{"formula": "PbBeF4", "sg": "I4_1/a", "case": "temperature: 300", "xc": "Boltzmann equation in r2SCAN", "mean phonon thermal conductivity at 300 K calculated with the r2SCAN functional [W/(m K)]": 1.35}
{"formula": "CuInGe2P4", "sg": "I-4", "case": "temperature: 300", "xc": "Boltzmann equation in r2SCAN", "mean phonon thermal conductivity at 300 K calculated with the r2SCAN functional [W/(m K)]": 25.7}
{"formula": "Rb3SbO3", "sg": "P213", "case": "temperature: 300", "xc": "Boltzmann equation in r2SCAN", "mean phonon thermal conductivity at 300 K calculated with the r2SCAN functional [W/(m K)]": 0.71, "minimum over directions of the lattice thermal conductivity κ_l at 300 K from r2SCAN Boltzmann transport [W/(m K)]": 0.71, "ratio of largest to smallest principal lattice thermal conductivity at 300 K from the phonon Boltzmann equation at the r²SCAN level": 1.00, "mean phonon Γ/ω at 300 K (r2SCAN BTE) [%]": 5.5, "relative coherence contribution to the lattice thermal conductivity at 300 K (BTE, r2SCAN) [%]": 29}
{"formula": "Cu2GaAlS4", "sg": "I-4", "case": "temperature: 300", "xc": "Boltzmann equation in r2SCAN", "mean phonon thermal conductivity at 300 K calculated with the r2SCAN functional [W/(m K)]": 8.3, "minimum over directions of the lattice thermal conductivity κ_l at 300 K from r2SCAN Boltzmann transport [W/(m K)]": 8.01, "ratio of largest to smallest principal lattice thermal conductivity at 300 K from the phonon Boltzmann equation at the r²SCAN level": 1.05, "mean phonon Γ/ω at 300 K (r2SCAN BTE) [%]": 2.6, "relative coherence contribution to the lattice thermal conductivity at 300 K (BTE, r2SCAN) [%]": 1}
{"formula": "Ba2LaGaO5", "sg": "Ima2", "case": "temperature: 300", "xc": "Boltzmann equation in r2SCAN", "mean phonon thermal conductivity at 300 K calculated with the r2SCAN functional [W/(m K)]": 1.56, "minimum over directions of the lattice thermal conductivity κ_l at 300 K from r2SCAN Boltzmann transport [W/(m K)]": 1.42, "ratio of largest to smallest principal lattice thermal conductivity at 300 K from the phonon Boltzmann equation at the r²SCAN level": 1.22, "mean phonon Γ/ω at 300 K (r2SCAN BTE) [%]": 4.9, "relative coherence contribution to the lattice thermal conductivity at 300 K (BTE, r2SCAN) [%]": 31}
{"formula": "2H delafossite CuInO2", "case": "temperature: 300", "xc": "Boltzmann equation in r2SCAN", "mean phonon thermal conductivity at 300 K calculated with the r2SCAN functional [W/(m K)]": 29.7}
{"formula": "beta-MgH2", "sg": "Pa-3", "case": "temperature: 300", "xc": "Boltzmann equation in r2SCAN", "mean phonon thermal conductivity at 300 K calculated with the r2SCAN functional [W/(m K)]": 11.7, "minimum over directions of the lattice thermal conductivity κ_l at 300 K from r2SCAN Boltzmann transport [W/(m K)]": 11.72, "ratio of largest to smallest principal lattice thermal conductivity at 300 K from the phonon Boltzmann equation at the r²SCAN level": 1.00, "mean phonon Γ/ω at 300 K (r2SCAN BTE) [%]": 1.9, "relative coherence contribution to the lattice thermal conductivity at 300 K (BTE, r2SCAN) [%]": 3}
{"formula": "Ba5Zr2O9", "sg": "P2/c", "case": "temperature: 300", "xc": "Boltzmann equation in r2SCAN", "mean phonon thermal conductivity at 300 K calculated with the r2SCAN functional [W/(m K)]": 1.34, "minimum over directions of the lattice thermal conductivity κ_l at 300 K from r2SCAN Boltzmann transport [W/(m K)]": 1.08, "ratio of largest to smallest principal lattice thermal conductivity at 300 K from the phonon Boltzmann equation at the r²SCAN level": 1.59, "mean phonon Γ/ω at 300 K (r2SCAN BTE) [%]": 6.3, "relative coherence contribution to the lattice thermal conductivity at 300 K (BTE, r2SCAN) [%]": 36}
{"formula": "TaBO4", "sg": "I41/amd", "case": "temperature: 300", "xc": "Boltzmann equation in r2SCAN", "mean phonon thermal conductivity at 300 K calculated with the r2SCAN functional [W/(m K)]": 45.9}
{"formula": "KCaF3", "sg": "Cmcm", "case": "temperature: 300", "xc": "Boltzmann equation in r2SCAN", "mean phonon thermal conductivity at 300 K calculated with the r2SCAN functional [W/(m K)]": 2.63}
{"formula": "Na3MoO3F3", "sg": "R3", "xc": "Boltzmann equation in r2SCAN", "mean phonon thermal conductivity at 300 K calculated with the r2SCAN functional [W/(m K)]": 2.09}
{"formula": "GaRhO3", "sg": "C2/m", "case": "temperature: 300", "xc": "Boltzmann equation in r2SCAN", "mean phonon thermal conductivity at 300 K calculated with the r2SCAN functional [W/(m K)]": 43.8, "minimum over directions of the lattice thermal conductivity κ_l at 300 K from r2SCAN Boltzmann transport [W/(m K)]": 23.80, "ratio of largest to smallest principal lattice thermal conductivity at 300 K from the phonon Boltzmann equation at the r²SCAN level": 3.03, "mean phonon Γ/ω at 300 K (r2SCAN BTE) [%]": 0.5, "relative coherence contribution to the lattice thermal conductivity at 300 K (BTE, r2SCAN) [%]": 0.0}
{"formula": "WFeSi", "sg": "F-43m", "case": "temperature: 300", "xc": "Boltzmann equation in r2SCAN", "mean phonon thermal conductivity at 300 K calculated with the r2SCAN functional [W/(m K)]": 37.7}
{"formula": "zircon-type LuPO4", "case": "temperature: 300", "xc": "Boltzmann equation in r2SCAN", "mean phonon thermal conductivity at 300 K calculated with the r2SCAN functional [W/(m K)]": 15.6, "minimum over directions of the lattice thermal conductivity κ_l at 300 K from r2SCAN Boltzmann transport [W/(m K)]": 14.17, "ratio of largest to smallest principal lattice thermal conductivity at 300 K from the phonon Boltzmann equation at the r²SCAN level": 1.30, "mean phonon Γ/ω at 300 K (r2SCAN BTE) [%]": 1.1, "relative coherence contribution to the lattice thermal conductivity at 300 K (BTE, r2SCAN) [%]": 2, "measured": "thermal conductivity = 11.97 W/(m K) (polycrystal, 98% dense, 293 K, from thermal diffusivity and specific heat)"}
{"formula": "PbFCl-type BaIF", "case": "temperature: 300", "xc": "Boltzmann equation in r2SCAN", "mean phonon thermal conductivity at 300 K calculated with the r2SCAN functional [W/(m K)]": 1.65}
{"formula": "RbAcZr2O6", "sg": "Pmn21", "case": "temperature: 300", "xc": "Boltzmann equation in r2SCAN", "mean phonon thermal conductivity at 300 K calculated with the r2SCAN functional [W/(m K)]": 2.18, "minimum over directions of the lattice thermal conductivity κ_l at 300 K from r2SCAN Boltzmann transport [W/(m K)]": 2.10, "ratio of largest to smallest principal lattice thermal conductivity at 300 K from the phonon Boltzmann equation at the r²SCAN level": 1.07, "mean phonon Γ/ω at 300 K (r2SCAN BTE) [%]": 4.1, "relative coherence contribution to the lattice thermal conductivity at 300 K (BTE, r2SCAN) [%]": 27}
{"formula": "BiCd2VO6", "sg": "Cmc21", "case": "temperature: 300", "xc": "Boltzmann equation in r2SCAN", "mean phonon thermal conductivity at 300 K calculated with the r2SCAN functional [W/(m K)]": 2.05, "minimum over directions of the lattice thermal conductivity κ_l at 300 K from r2SCAN Boltzmann transport [W/(m K)]": 1.46, "ratio of largest to smallest principal lattice thermal conductivity at 300 K from the phonon Boltzmann equation at the r²SCAN level": 1.91, "mean phonon Γ/ω at 300 K (r2SCAN BTE) [%]": 4.4, "relative coherence contribution to the lattice thermal conductivity at 300 K (BTE, r2SCAN) [%]": 20}
{"formula": "CuGa3P2S2", "sg": "Pmn2_1", "case": "temperature: 300", "xc": "Boltzmann equation in r2SCAN", "mean phonon thermal conductivity at 300 K calculated with the r2SCAN functional [W/(m K)]": 14.8}
{"formula": "wolframite-type ScNbO4", "sg": "P2/c", "case": "temperature: 300", "xc": "Boltzmann equation in r2SCAN", "mean phonon thermal conductivity at 300 K calculated with the r2SCAN functional [W/(m K)]": 8.5, "minimum over directions of the lattice thermal conductivity κ_l at 300 K from r2SCAN Boltzmann transport [W/(m K)]": 5.97, "ratio of largest to smallest principal lattice thermal conductivity at 300 K from the phonon Boltzmann equation at the r²SCAN level": 1.83, "mean phonon Γ/ω at 300 K (r2SCAN BTE) [%]": 1.8, "relative coherence contribution to the lattice thermal conductivity at 300 K (BTE, r2SCAN) [%]": 6}
{"formula": "Nd3NbO7", "sg": "C222_1", "case": "temperature: 300", "xc": "Boltzmann equation in r2SCAN", "mean phonon thermal conductivity at 300 K calculated with the r2SCAN functional [W/(m K)]": 2.77, "minimum over directions of the lattice thermal conductivity κ_l at 300 K from r2SCAN Boltzmann transport [W/(m K)]": 1.94, "ratio of largest to smallest principal lattice thermal conductivity at 300 K from the phonon Boltzmann equation at the r²SCAN level": 2.03, "average frequency-normalised phonon broadening at 300 K at the r2SCAN level [%]": 3.5, "relative coherence contribution to the lattice thermal conductivity at 300 K (BTE, r2SCAN) [%]": 21}
{"formula": "scheelite-type KTcO4", "sg": "I4_1/a", "case": "temperature: 300", "xc": "Boltzmann equation in r2SCAN", "mean phonon thermal conductivity at 300 K calculated with the r2SCAN functional [W/(m K)]": 0.92, "minimum over directions of the lattice thermal conductivity κ_l at 300 K from r2SCAN Boltzmann transport [W/(m K)]": 0.90, "ratio of largest to smallest principal lattice thermal conductivity at 300 K from the phonon Boltzmann equation at the r²SCAN level": 1.03, "mean phonon Γ/ω at 300 K (r2SCAN BTE) [%]": 6.1, "relative coherence contribution to the lattice thermal conductivity at 300 K (BTE, r2SCAN) [%]": 25}
{"formula": "ZnScON", "sg": "P3m1", "case": "temperature: 300", "xc": "Boltzmann equation in r2SCAN", "mean phonon thermal conductivity at 300 K calculated with the r2SCAN functional [W/(m K)]": 15.7, "minimum over directions of the lattice thermal conductivity κ_l at 300 K from r2SCAN Boltzmann transport [W/(m K)]": 13.98, "ratio of largest to smallest principal lattice thermal conductivity at 300 K from the phonon Boltzmann equation at the r²SCAN level": 1.18, "mean phonon Γ/ω at 300 K (r2SCAN BTE) [%]": 2.0, "relative coherence contribution to the lattice thermal conductivity at 300 K (BTE, r2SCAN) [%]": 1}
{"formula": "chalcopyrite AgAlTe2", "case": "temperature: 300", "xc": "Boltzmann equation in r2SCAN", "mean phonon thermal conductivity at 300 K calculated with the r2SCAN functional [W/(m K)]": 1.61}
{"formula": "baddeleyite-type TaON", "case": "temperature: 300", "xc": "Boltzmann equation in r2SCAN", "mean phonon thermal conductivity at 300 K calculated with the r2SCAN functional [W/(m K)]": 24.1}
{"formula": "RbAsO2", "sg": "I-4", "case": "temperature: 300", "xc": "Boltzmann equation in r2SCAN", "mean phonon thermal conductivity at 300 K calculated with the r2SCAN functional [W/(m K)]": 0.63}
{"formula": "KInGe2O6", "sg": "C2/c", "xc": "Boltzmann equation in r2SCAN", "mean phonon thermal conductivity at 300 K calculated with the r2SCAN functional [W/(m K)]": 5.23}
{"formula": "Cs2RbSbO3", "sg": "P213", "case": "temperature: 300", "xc": "Boltzmann equation in r2SCAN", "mean phonon thermal conductivity at 300 K calculated with the r2SCAN functional [W/(m K)]": 0.57, "minimum over directions of the lattice thermal conductivity κ_l at 300 K from r2SCAN Boltzmann transport [W/(m K)]": 0.57, "ratio of largest to smallest principal lattice thermal conductivity at 300 K from the phonon Boltzmann equation at the r²SCAN level": 1.00, "mean phonon Γ/ω at 300 K (r2SCAN BTE) [%]": 7.3, "relative coherence contribution to the lattice thermal conductivity at 300 K (BTE, r2SCAN) [%]": 33}
{"formula": "SrBiO2Br", "sg": "Cmcm", "case": "temperature: 300", "xc": "Boltzmann equation in r2SCAN", "mean phonon thermal conductivity at 300 K calculated with the r2SCAN functional [W/(m K)]": 3.35, "minimum over directions of the lattice thermal conductivity κ_l at 300 K from r2SCAN Boltzmann transport [W/(m K)]": 1.01, "ratio of largest to smallest principal lattice thermal conductivity at 300 K from the phonon Boltzmann equation at the r²SCAN level": 5.52, "mean phonon Γ/ω at 300 K (r2SCAN BTE) [%]": 2.3, "relative coherence contribution to the lattice thermal conductivity at 300 K (BTE, r2SCAN) [%]": 4}
{"formula": "MgF2", "sg": "Pa-3", "case": "temperature: 300", "xc": "Boltzmann equation in r2SCAN", "mean phonon thermal conductivity at 300 K calculated with the r2SCAN functional [W/(m K)]": 9.76, "measured": "MgF2 (P42/mnm): thermal conductivity = 14.6 W/(m K) (329 K)"}
{"formula": "MgAu2O4", "sg": "C2/c", "case": "temperature: 300", "xc": "Boltzmann equation in r2SCAN", "mean phonon thermal conductivity at 300 K calculated with the r2SCAN functional [W/(m K)]": 6.14}
{"formula": "Th2(CN2)N2", "sg": "P-3m1", "case": "temperature: 300", "xc": "Boltzmann equation in r2SCAN", "mean phonon thermal conductivity at 300 K calculated with the r2SCAN functional [W/(m K)]": 9.1}
{"formula": "orthorhombic BiTaO4", "case": "temperature: 300", "xc": "Boltzmann equation in r2SCAN", "mean phonon thermal conductivity at 300 K calculated with the r2SCAN functional [W/(m K)]": 3.29, "minimum over directions of the lattice thermal conductivity κ_l at 300 K from r2SCAN Boltzmann transport [W/(m K)]": 2.91, "ratio of largest to smallest principal lattice thermal conductivity at 300 K from the phonon Boltzmann equation at the r²SCAN level": 1.35, "average frequency-normalised phonon broadening at 300 K at the r2SCAN level [%]": 2.8, "relative coherence contribution to the lattice thermal conductivity at 300 K (BTE, r2SCAN) [%]": 18}